DFT results

compound	symmetry	case	theory	average phonon thermal conductivity at room temperature from Boltzmann transport with an ML potential [W/m·K]	lattice thermal conductivity (LTC) along the highest-LTC direction, MLFF-based BTE, 300 K [W/m·K]	min. principal κ<sub>L</sub> (300 K, BTE, MLIP) [W/m·K]	κ<sub>ph</sub> anisotropy ratio (max/min, 300 K, MLFF + BTE)	average isotopically pure lattice thermal conductivity at room temperature (BTE, machine-learning potential) [W/m·K]	mean frequency-normalised phonon linewidth at room temperature from MLIP-based Boltzmann transport [%]	measured
LiBeP	P4/nmm	temperature: 300	Boltzmann equation in PET-MAD (on a structure that the potential relaxed and DFT didn't)	7.10	8.40	4.50	1.89	7.20	2.5	-
RbBaP	#62	temperature: 300	Boltzmann equation in PET-MAD, on a structure that the potential relaxed and DFT didn't	0.99	1.09	0.80	1.37	0.99	3.1	-
lithium calcium germanate	#121	temperature: 300	Boltzmann equation in PET-MAD (on a structure that the potential relaxed and DFT didn't)	8.70	10.00	6.00	1.68	8.90	1.8	-
calcium bismuthide	#164	temperature: 300	Boltzmann equation in PET-MAD (on a structure that the potential relaxed and DFT didn't)	1.90	2.00	1.80	1.11	1.90	3.1	-
magnesium germanium nitride	#122	temperature: 300	Boltzmann equation in PET-OMAD (on a structure that the potential relaxed and DFT didn't)	59.30	59.50	59.2	1.01	65.60	0.4	-
Na2AgAuO2	Fmmm	temperature: 300	Boltzmann equation in PET-MAD, on a structure that the potential relaxed and DFT didn't	4.17	4.51	3.62	1.25	4.18	2.1	-
CsTaB2O6	R-3m	temperature: 300	Boltzmann equation in PET-MAD, on a structure that the potential relaxed and DFT didn't	1.81	2.46	0.52	4.76	1.82	6.0	-
K<sub>2</sub>AgP	#63	temperature: 300	Boltzmann equation in PET-MAD, on a structure that the potential relaxed and DFT didn't	1.53	1.94	1.26	1.54	1.53	3.3	-
SrSc2S4	P2/m	temperature: 300	Boltzmann equation in PET-MAD, on a structure that the potential relaxed and DFT didn't	5.07	6.60	3.44	1.92	5.09	1.5	-
Pt4SeS3	P-42m	temperature: 300	Boltzmann equation in PET-MAD, on a structure that the potential relaxed and DFT didn't	43.39	44.79	40.6	1.10	44.39	0.3	-
CuReN2	P63/mmc	temperature: 300	Boltzmann equation in PET-MAD, on a structure that the potential relaxed and DFT didn't	90.60	95.51	80.78	1.18	96.01	0.5	-
scandium(III) sulfide	#71	temperature: 300	Boltzmann equation in PET-OMAD (on a structure that the potential relaxed and DFT didn't)	9.30	11.70	5.70	2.04	9.40	1.5	-
LaSeF	P-6m2	temperature: 300	Boltzmann equation in PET-MAD, on a structure that the potential relaxed and DFT didn't	6.05	6.06	6.04	1.00	6.15	1.5	-
Sm<sub>2</sub>VPO<sub>8</sub>	#2	temperature: 300	Boltzmann equation in PET-OMat, on a structure that the potential relaxed and DFT didn't	1.74	1.90	1.57	1.21	1.75	3.1	-
antiperovskite Sr<sub>3</sub>SbN	#221	temperature: 300	Boltzmann equation in PET-MAD, on a structure that the potential relaxed and DFT didn't	2.51	2.51	2.51	1.00	2.52	3.9	-
strontium hafnate	#62	temperature: 300	Boltzmann equation in PET-MAD, on a structure that the potential relaxed and DFT didn't	4.31	4.60	3.92	1.17	4.32	2.6	thermal conductivity 5.2 W/(m K) (at 300 K)